Task: estimate the DFT-PBEsol result for CoTaSc2 [Imm2, #44] (+2% (010) biaxial strain, out-of-plane dimension fixed).
Answer: theoretical energy band gap 0.00 eV

Q: What does DFT (LDA) give for TiSi2O6 [C2] (+2.4% uniaxial strain along [010])?
A: The volume per atom is 14.0 Å³/atom.

Q: What does PET-OMat-S (machine-learned potential) give for InMnNb6 [Pm-3, #200]?
A: The bulk modulus is 179 GPa.

Q: What does DFT-HSE06 give for BiCdCsBr6 [P-31c, #163]?
A: The theoretical energy band gap is 4.44 eV.

Task: estimate the rVV10 result for Bi2Te3-type In2Te3 [R-3m, #166] (shear strain of +6.75% between the [1-100] and [11-20] directions).
Answer: theoretical energy band gap 0.00 eV
Experimentally, unstrained In2Te3 (β, F-43m) has a band gap of 1.02 eV (300 K, indirect, optical).

Q: What does HLE17 give for hematite (Fe2O3) (at 2.5 GPa) (remark: doubtful: the result may owe much to the strain of another method's geometry)?
A: The DOS within ~0.2 eV of E_F is 0.387 states/eV per atom, the near-E_F spin polarization is -2.83 % and the highest spin magnetic moment among all atomic sites is 4.044 μ_B.
Measurements on Fe2O3 (α, corundum, R-3c) at ambient pressure find an ordered moment of 5 μB (for Fe).

Q: What does PET-OMAD-S (machine-learned potential) give for MoTi3C4 [I4/mmm, #139]?
A: The C44 is 131.0 GPa, the Hill-averaged Poisson ratio is 0.248, the longitudinal sound velocity v_l (polycrystalline) is 8.975 km s⁻¹, the v_t (polycrystal) is 5.198 km s⁻¹ and the Θ_D (elastic) is 799.8 K.

Q: What does DFT-HSE06 give for Ta5C3P2 [R-3m, #166]?
A: The volume per atom is 12.8 Å³/atom.

Task: estimate the DFT-HSE06 result for InAu5F8 [C2/m, #12].
Answer: volume per atom 20.1 Å³/atom

Q: What does DFT-r2SCAN give for InGaFe6 [P4/mmm, #123]?
A: The net magnetic moment μ is 1.88 μB/atom.

Q: What does DFT-PBEsol give for HgSn2CdSe4 [P2/m, #10]?
A: The DOS within ~0.2 eV of E_F is 0.274 states/eV per atom.

Task: estimate the vdW-DF3-opt1 result for BiSc2S [R-3m, #166].
Answer: volume per atom 21.2 Å³/atom

Q: What does DFT-PBEsol give for Mn3B4 [Immm]?
A: The distance from boron to the furthest atom in its first coordination sphere is 1.759 angstrom.

Task: estimate the DFT (LDA) result for Au3PdCsC6N6 [P312, #149] (remark: doubtful: it includes the strain energy of another functional's geometry).
Answer: formation energy from the elements 0.39 eV atom⁻¹

Task: estimate the TASK result for Pb2HgO2Cl2 [C2/m].
Answer: median of the optical transition energies 8.059 eV

Task: estimate the DFT-PBEsol result for Bi-IV [Cmce, #64] (-3% uniaxial deformation along [010], cell otherwise fixed).
Answer: mean nearest-neighbor separation 3.276 angstrom, minimum first-shell coordination distance d_min of Bi 3.222 angstrom and distance from bismuth to the furthest atom in its first coordination sphere 3.685 angstrom

Q: What does DFT-PBEsol give for Pd6AuCr [P4/mmm, #123] (remark: not the ground state)?
A: The C13 is 172.1 GPa, the C33 is 227.5 GPa, the C44 is 86.53 GPa, the highest spin magnetic moment among all atomic sites is 2.650 μ_B, the Hill-averaged Poisson ratio is 0.362 and the longitudinal sound velocity v_l (polycrystalline) is 4.646 km s⁻¹.

Task: estimate the PBE0-1/3 result for H4ZnO2F2 [C2/m, #12].
Answer: theoretical energy band gap 8.46 eV

Q: What does SCAN+rVV10 give for SnP4S7 [P-3m1, #164]?
A: The volume per atom is 18.4 Å³/atom.

Q: What does CHGNet 0.3.0 (machine-learned potential) give for GaZnRuIr [F-43m, #216] (+2% biaxial strain parallel to (110))?
A: The E_strain is 5.347 meV/atom and the ⟨σ_∥⟩ (tension positive) is 2.975 GPa.

Q: What does DFT-HSE06 give for chalcopyrite MgSiP2 (-4.5% uniaxial deformation along [110], cell otherwise fixed)?
A: The theoretical smallest valence-to-conduction band gap at the same k-point is 1.956 eV, the direction-averaged hole mass m_h (harmonic mean) is 0.378 m0, the E_strain is 18.85 meV/atom and the longitudinal stress in uniaxial tension (+) or compression (−) is -6.539 GPa.
Measurements on unstrained MgSiP2 (chalcopyrite, I-42d) find a band gap of 2.34 eV (UV-vis-NIR transmittance).

Task: estimate the DFT-r2SCAN result for In2CN2O2 [P63/mmc, #194].
Answer: average electron effective mass 0.41 m0

Q: What does DFT-HSE06 give for CuFe4Hf5 [P4/mmm, #123]?
A: The theoretical energy band gap is 0.00 eV.

Task: estimate the DFT-PBEsol result for CoRh2MgC [P4/mmm, #123].
Answer: lowest optical phonon frequency at Γ (imaginary shown as negative) 108.8 cm^-1